Experimentally, FePt (P4/mmm) has a volume of 13.70 Å³/atom (diffraction). PBEsol predicts that FePt (Pm-3m) (remark: not the ground state) has a cell volume per atom of 14 Å3/atom. When TaC (Fm-3m) is measured, the bulk modulus is 330 GPa (298 K, isothermal). PBEsol gives TaC (F-43m) a bulk modulus B of 238 GPa. vdW-DF-cx gives orthorhombic Y₃TaO₇ (Cmmm) an orientationally averaged effective hole mass (harmonic average) of 1.504 m_e. PBEsol gives trigonal ordered Ga₁.₅Al₀.₅NAs (P3m1) a cell volume per atom of 16 Å3/atom. PBEsol predicts that rhombohedral ordered Sc₀.₅Ga₀.₅N (R-3m) has a length of lattice vector a of 3.109 Å, a c-axis lattice parameter of 14.77 Å, a ρ_calc of 5.749 g/cm³, a mean nearest-neighbour distance of 2.163 Å, a shortest center-to-vertex distance in the Ga coordination polyhedron of 2.150 Å and a longest Ga–neighbour distance in the first coordination sphere of 2.150 Å. Measurements on unstrained SiC (2H, P63mc) find a band gap of 3.2 eV. HSE06@PBE gives wurtzite silicon carbide (-2.25% axial strain along [11-20] at fixed cross-section) a theoretical band gap of 3.0 eV. MACE-MPA-0 (machine-learned potential) gives hexagonal Ti₇V (P-6m2) (biaxial ε_∥ = +2%, (0001) plane) a strain-induced change in total energy of 9.022 meV per atom and a mean in-plane normal stress in the tension-positive convention of 4.244 GPa. HSE06@PBE predicts that montroydite (HgO) (Pnma) (+1.5% shear strain between [001] and [100]) has a theoretical E_g (direct) of 2.710 eV.